Computed values

Pd2Pt3 (#166), (10-11)-oriented surface, 4.8 Å film / GGA-PBEsol / work function φ 5.57 eV
CuAu (#187), (11-20)-oriented surface, 5.7 Å film / PBEsol+D3(BJ) / work function φ 4.70 eV
Fe3Co2Ni (P4/mmm), (110) surface, 4.0 Å film / GGA-PBEsol / work function φ 4.89 eV
BiSnSbTe4 (#166) / LAK (remark: doubtful: it includes the strain energy of another functional's geometry) / ΔHf -0.10 eV atom⁻¹
Ga3InSe3S (#156), Sn-on-In substitution (Sn_In), 1 in 4 / PBE+D3(BJ) (remark: doubtful) / net magnetic moment of the simulation cell (spin only) 0.094 Bohr magnetons / maximum local spin moment 0.005 Bohr magnetons
AlCu5 (#10), (001)-oriented surface, 19.0 Å film / GGA-PBE / surface energy 1.36 J/m²
AgCo2Ir (#47) / GGA-PBEsol / softest optical mode frequency at q = 0 (negative if unstable) 95.93 cm⁻¹
SnCa2 (#62), Ag-on-Ca substitution (Ag_Ca) (4-fold site), 1 in 16 / GGA-PBE / substitution energy E_sub 0.82 eV
Cd2Pb2SSe3 (#6) / GGA-PBE / modulus of rigidity (Hill average) 20.90 GPa / VRH Young's modulus 55.36 GPa / νH 0.325
tetradymite-type Bi2Te2Se (R-3m), sheet, 1 layer / HSEsol / EA 4.58 eV
ZnGaInO4 (#160), N-on-O substitution (N_O) (next to 1 Ga and 3 In), 1 in 16 / GGA-PBE / lattice parameter a 3.369 angstrom / c 26.14 angstrom / mean dopant-site bond length (CN = 4) 2.161 angstrom / change in average atomic volume 0.510 %
Zn2Li3SbO6 (#12), (010)-oriented surface, 4.5 Å film / LDA / valence band maximum below the vacuum level 5.83 eV
Ni2Pt3Co (#123) / r²SCAN / density of states within about 0.4 eV of the Fermi energy 0.992 states/eV per atom / spin polarization around the Fermi energy -60.05 % / maximum local spin moment 2.124 Bohr magnetons
InGa2P3 (Cmc21), (110) surface, 7.7 Å film / WC / computed minimum direct band gap 1.860 eV
rock-salt CaSe (Fm-3m), (001) surface, 5.9 Å film / PBE+D3 / EA 2.42 eV [experiment: CaSe (Fm-3m): electron affinity = 2.32 eV (temperature dependence of conductivity and thermionic emission)]
Hg2CdSeTe2 (#156), Sb-on-Se substitution (Sb_Se), 1 in 4 / PBE+D3 / computed energy separation between the highest filled and lowest empty states 0.000 eV
Pt3Pd (#221) / GGA-PBEsol / bulk modulus B0 270 GPa
Cd2Zn2MgO5 (#8) / PBE+D3 / reciprocal of the direction-averaged inverse hole effective mass 0.352 m₀
Sn2HfSiO8 (#2) / MACE-MPA-0 (machine-learned potential) / mean atomic volume 10.4 Å³ per atom
SnSi5C4Ge2 (#156) / GFN1-xTB (tight binding) / density of states within about 0.4 eV of the Fermi energy 0.151 states/eV per atom
V2Si3C5 (#156), Sb-on-Si substitution (Sb_Si) (site 2 of 3), 1 in 12 / LDA / density of states within about 0.4 eV of the Fermi energy 0.407 states/eV per atom / net magnetic moment of the simulation cell (spin only) 0.000 Bohr magnetons / maximum local spin moment 0.000 Bohr magnetons
InGaAsSb (#156), (11-20)-oriented surface, 6.5 Å film / PET-OMat-S (machine-learned potential) / surface energy 0.40 J/m²
CuPt-ordered Ga2PAs (#160), (11-20)-oriented surface, 6.0 Å film / PET-OMat-S (machine-learned potential) / surface energy 0.66 J/m²
GaCaN (#129), (100)-oriented surface, 3.5 Å film / GGA-PBEsol / EA 2.24 eV